- SeOI2 in P21/m, on the lattice of SOI2: DFT (LDA) hole eff. mass (directional harmonic avg.) 1.440 m₀
- orthorhombic PtCuPTe2 in Cmc21: DFT (PBEsol) formation energy per atom -0.24 eV atom⁻¹
- Y2SeO6 in I-42m: MACE-MPA-0 (machine-learned potential) formation energy per atom -2.43 eV atom⁻¹
- hexagonal Ga2TeSe in P-6m2: BLYP+D3(BJ) (remark: doubtful: it relaxed to a cell whose proportions differ from the given one's by over 8%) formation energy per atom -0.46 eV atom⁻¹
- orthorhombic Hf3ZrO8 in Cmmm: DD-r2SCANH calculated band gap E_g 5.77 eV
- orthorhombic TiPd martensite, -3.6% uniaxial strain along [100]: hybrid DFT (HSE06) V/N 15.2 Å^3/atom [experimental value: unstrained TiPd (Pm-3m): volume 16.08 Å³/atom (diffraction)]
- Co8NiAg in P3m1: DFT (PBEsol) net magnetic moment μ 1.36 μB per atom
- tetragonal Ni8In in I4/mmm, spins ferromagnetic: DFT (r2SCAN) formation energy per atom 0.01 eV atom⁻¹
- orthorhombic SrHgF4 in Cmcm: DFT (r2SCAN) cell length a 4.159 Å, b 17.53 Å, lattice constant c 6.017 Å, D_calc 5.513 g/cm3, average nearest-neighbour interatomic distance 2.334 Å
- tetragonal Sn2TiO4 in P42/mbc, +3% uniaxial strain along [110]: DFT (r2SCAN) calculated minimum vertical band gap 1.339 eV [experimental value: Sn2TiO4 (P42/mbc): optical gap 1.5 eV (roughly, the onset of the photovoltage, at an unstated temperature, by surface photovoltage spectroscopy, on a powder)]
- monoclinic TaNb10 in C2/m, at 10 GPa: DFT (PBEsol) calculated band gap E_g 0.00 eV
- MgV2O5 in Cmcm: DFT (PBEsol) V/N 10.9 Å^3/atom
- Ba2MoO5 in I4mm: hybrid DFT (HSE06) V/N 18.8 Å^3/atom
- orthorhombic SnPSe in Pnna: rev-vdW-DF2 electron effective mass 0.45 m₀
- Ba5SnS6 in C2/m: AM05 (remark: doubtful) hole eff. mass (directional harmonic avg.) 1.660 m₀
- monoclinic VNi2S6 in C2/m: rVV10 net magnetic moment μ 0.12 μB per atom